Computed values

According to r2SCAN, SrAuAl [Pnma] has a formation energy from the elements of -0.7 eV atom⁻¹.

At the PBEsol level, ScTiN [R-3m] shows a formation energy from the elements of -1.4 eV atom⁻¹.

At the PBEsol level, Hf2BeSi [Amm2, No. 38] shows a formation energy from the elements of -0.6 eV atom⁻¹.

According to HSE06, Cu2GeS3 (copper germanium sulfide) [C222_1, No. 20] (without spin polarization) has a formation energy from the elements of -0.4 eV atom⁻¹. Experiment gives Cu2GeS3 (Cc) a formation enthalpy of -213.7 kJ/mol (298 K, EMF with Cu4RbCl3I2 solid electrolyte).

At the r²SCAN+rVV10 level, KAlH4 (potassium aluminum hydride) [I4_1/a, No. 88] shows a formation energy from the elements of -0.3 eV atom⁻¹. When KAlH4 (Pnma) is measured, the formation enthalpy is -183.7 kJ/mol (single crystal, 298 K).

According to r2SCAN, Ag3O [P-31m, No. 162] has a formation energy from the elements of -0.1 eV atom⁻¹.

According to r2SCAN, YAcF6 [Pm-3, No. 200] has a formation energy from the elements of -4.3 eV atom⁻¹.

At the HSE06 level, SrGa2SnO6 [C2/m] shows a formation energy from the elements of -2.1 eV atom⁻¹.